DFT results

formula	symmetry	case	theory	remark	result	lab value
intermetallic CaIr2	#227	keeping the SrIr2 lattice	SCAN	-	electronic density of states near the Fermi level (within about 0.2 eV) 1.102 states/eV per atom	-
CHfNW	#123	-	DFT (PBEsol)	-	bulk modulus B0 320 GPa	-
lanthanum lutetium scandium oxide (La4LuSc3O12)	#2	+1% [001] uniaxial strain	DFT (PBEsol)	-	me* 1.38 mₑ	-
bismuth indium gallium oxide (Bi2InGaO6)	#187	pressure: 6 GPa	DFT (PBEsol)	-	a-axis length 3.627 Å; c 12.13 Å; density 8.390 g/cm³; average nearest-neighbor distance 2.067 Å; shortest bond length from O to its first coordination sphere 1.839 Å; maximum distance from O to its first-shell neighbors 2.356 Å	-
L12 Ni3Ge	Pm-3m	-	SCAN	-	ΔEf -0.29 eV atom⁻¹	formation enthalpy = -117 kJ/mol
Li2CuAs	Fm-3m	on the lattice of Li2CuSb	vdW-DF-cx	-	electronic density of states near the Fermi level (within about 0.2 eV) 0.327 states/eV per atom; avg. Fermi velocity vF 5.200 10⁵ m/s; elastic stiffness constant C11 11.93 GPa; elastic stiffness constant C12 36.26 GPa; elastic stiffness constant C44 43.91 GPa	-
LuScSi2O7	C2	-	DFT (PBEsol)	-	harmonic mean of the directional hole effective masses 3.106 mₑ	-
NaCl-type lanthanum mononitride	-	+3% shear, axes [110] and [001]	DFT (r2SCAN)	-	average nearest-neighbor distance 2.650 Å; shortest bond length from N to its first coordination sphere 2.650 Å; maximum distance from N to its first-shell neighbors 2.650 Å	-
gallium monoarsenide	-	pressure: 3 GPa	MS2	-	me* 0.07 mₑ	GaAs (F-43m) at ambient pressure: electron mass = 0.07 m_e (band edge)
BrClCs2	#166	-	GW (G₀W₀@PBE)	-	calculated electronic band gap 6.97 eV	-
hcp lanthanum metal	-	hexagonal close-packed starting structure	DFT (r2SCAN)	-	electronic density of states near the Fermi level (within about 0.2 eV) 1.911 states/eV per atom; avg. Fermi velocity vF 3.550 10⁵ m/s; energy relative to the body-centred cubic (bcc) structure -90.28 meV per atom	-
Ga2InAl2N5	R3m	+2% biaxial strain in the (0001) plane, other dimensions held	SevenNet-l3i5 (machine-learned potential)	-	energy relative to the unstrained structure 12.94 meV per atom; average in-plane normal stress (+ tensile, − compressive) 10.06 GPa	-
BO4V	#82	-0.8% [110] uniaxial strain	DFT (PBEsol)	without LO-TO splitting	ω_max(Γ) 1078 1/cm	-
SiNi6Al	P4/mmm	-	DFT (PBE)	-	electronic density of states near the Fermi level (within about 0.2 eV) 0.837 states/eV per atom; degree of spin polarisation around EF -35.61 %; max. atomic spin moment ms 0.156 μB	-
GaScO3	R3c	-1.6% uniaxial strain along [11-20]	DFT (PBE)	-	energy relative to the unstrained structure 1.877 meV per atom; uniaxial stress σ (positive in tension) -3.234 GPa	-
intermetallic TaNbRu6	#123	+1.5% [100] uniaxial strain	DFT (PBE)	-	electronic density of states near the Fermi level (within about 0.2 eV) 1.171 states/eV per atom	-
titanium(IV) oxide	#60	keeping the SnO2 lattice	DFT (LDA)	doubtful	me* 2.22 mₑ	unstrained TiO2 (anatase, I41/amd): electron mass = 1 m_e (approximate)
zirconium titanium palladium silicide (ZrTiPd2Si4)	#6	under biaxial strain of +2% in the (100) plane, other dimensions fixed	PET-OMAD-S (machine-learned potential)	-	energy relative to the unstrained structure 11.06 meV per atom; average in-plane normal stress (+ tensile, − compressive) 5.437 GPa	-
CsCl-type CuSc	-	-	DFT (PBEsol)	-	average volume per atom 16.5 A^3/atom	volume = 17.26 Å³/atom (diffraction)
GaGe2ScTe5	#156	-	rev-vdW-DF2	-	electronic density of states near the Fermi level (within about 0.2 eV) 0.411 states/eV per atom	-
ruthenium diphosphide	#58	keeping the RuAs2 lattice	DFT (PBEsol)	-	bulk modulus B0 93 GPa	-
GaSi	#119	-	DFT (LDA)	-	electronic density of states near the Fermi level (within about 0.2 eV) 0.431 states/eV per atom; avg. Fermi velocity vF 11.55 10⁵ m/s	-
bismuth niobium telluride (BiNbTe4)	#187	-	PBE+D3(BJ)	-	average volume per atom 27.8 A^3/atom	-
intermetallic TiNb	#65	-	DFT (PBEsol)	-	ΔEf 0.03 eV atom⁻¹	-